Calculated properties

Q: What does r2SCAN, averaged at 300 K give for Nowotny–Juza lithium zinc phosphide?
A: The mean hole mass is 0.38 mₑ.

Q: What does HSE06 hybrid DFT give for potassium nitrate (space group No. 194)?
A: The calculated band gap is 4.87 eV.

When ZnMgO2 (alloy, P63mc) is measured, the band gap is 4.5 eV (film).
Task: estimate the HSE06 hybrid DFT result for ZnMgO2 (space group No. 141).
Answer: calculated least direct gap 4.88 eV, density 5.31 g/cm³ and energy above competing phases 61 meV/atom

Task: estimate the r2SCAN meta-GGA result for Mo3Zr (space group No. 223).
Answer: density 9.07 g/cm³, energy above competing phases 354 meV/atom, cohesive energy 5.39 eV/atom and states at Fermi level 1.01 per eV per atom

Task: estimate the r2SCAN meta-GGA result for Ba2GeC3H2 (space group No. 166).
Answer: phonon-limited resistivity at 300 K along the best direction in r2SCAN 22.55 μΩ cm, ratio of the highest to the lowest resistivity by direction in r2SCAN 29.13, phonon-limited resistivity at 77 K by Ziman's formula in r2SCAN 5.91 μΩ cm, rise of the phonon-limited resistivity with temperature at 300 K 0.418 % per K, Drude lifetime of the electrons at 300 K in r2SCAN 22.9 fs and plasma energy in r2SCAN 2.53 eV

Q: What does r2SCAN meta-GGA give for Al4Ti3Li (space group No. 123)?
A: The phonon-limited resistivity at 300 K along the best direction in r2SCAN is 18.12 μΩ cm, the ratio of the highest to the lowest resistivity by direction in r2SCAN is 1.94, the phonon-limited resistivity at 77 K by Ziman's formula in r2SCAN is 2.34 μΩ cm, the rise of the phonon-limited resistivity with temperature at 300 K in r2SCAN is 0.392 % per K, the Drude lifetime of the electrons at 300 K in r2SCAN is 11.7 fs and the plasma energy in r2SCAN is 4.39 eV.

Task: estimate the GGA-PBEsol result for AgPd2H2 (space group No. 139).
Answer: magnetic moment 0.00 μB per atom

Task: estimate the r2SCAN meta-GGA result for NiAuZn (space group P4mm).
Answer: formation energy -0.14 eV per atom

Q: What does linear response in r2SCAN give for Sr2RuRh4B4 (space group Fmmm)?
A: The electron-phonon coupling λ in r2SCAN is 0.86.

Task: estimate the r2SCAN meta-GGA result for Na3HSe2 (space group R3c).
Answer: calculated band gap 2.52 eV

Q: What does a learned potential, at 300 K with vibrations, on a structure that the potential relaxed and DFT didn't give for CoCuSm2O6 (space group No. 148)?
A: The volume at 300 K with vibrations by a learned potential is 10.93 Å³ per atom.

Q: What does r2SCAN+rVV10 give for La2NiBi4 (space group Amm2) (no spin)?
A: The volume is 28.7 Å³ per atom.

Task: estimate the an independent-particle absorption spectrum (r2SCAN, shifted to HSE06's gap) result for InYSe2 (space group No. 166) (gap: HSE06, wavelength: 589, thickness: 500).
Answer: calculated height of the onset of absorption above the band gap 1.02 eV, refractive index at 589 nm 3.30 and birefringence at 589 nm 0.305

Task: estimate the a learned potential, quasi-harmonic to first order, on a structure that the potential relaxed and DFT didn't result for Rh7Li4P6 (space group No. 229).
Answer: mean linear thermal expansion at 300 K by a learned potential 8.2 10⁻⁶/K, mean linear thermal expansion from 300 to 1000 K by a learned potential 9.1 10⁻⁶/K, mean Grüneisen parameter at 300 K by a learned potential 1.48, thermal pressure coefficient at 300 K by a learned potential 4.00 MPa/K, thermal expansion along a at 300 K by a learned potential 8.2 10⁻⁶/K and thermal expansion along b at 300 K by a learned potential 8.2 10⁻⁶/K

Q: What does r2SCAN meta-GGA give for Li2SrGeO4 (space group I-42m)?
A: The density is 4.22 g/cm³, the energy above competing phases is 6 meV/atom and the cohesive energy is 4.96 eV/atom.

Task: estimate the GGA-PBEsol result for AgRhY2 (space group No. 123).
Answer: product of λ and the phonons' mean square energy 52 meV² and logarithmic mean energy of the phonons that couple 10.0 meV